CsCl-type RhSc
functional: revTPSS
length of lattice vector a: 3.196 angstrom
observed: a = 3.206 Å (CsCl type)

ZnAl2O4 spinel in Fd-3m
functional: HSE06
length of lattice vector a: 8.083 angstrom
observed: a = 8.085 Å (diffraction)